Computed values

1. 2H-niobium diselenide (space group P6₃/mmc, no. 194), biaxial ε∥ = -1%, (0001) plane: GFN1-xTB (tight binding) (remark: doubtful: it relaxed to a cell whose proportions differ from the given one's by over 8%) volume 17.2 Å^3/atom [experimental value: unstrained NbSe2 (P63/mmc): volume 21.44 Å³/atom (diffraction)]
2. orthorhombic Pb₈S₂Se₃Te₃ (space group Pmm2, no. 25): GFN1-xTB (tight binding) volume 28.0 Å^3/atom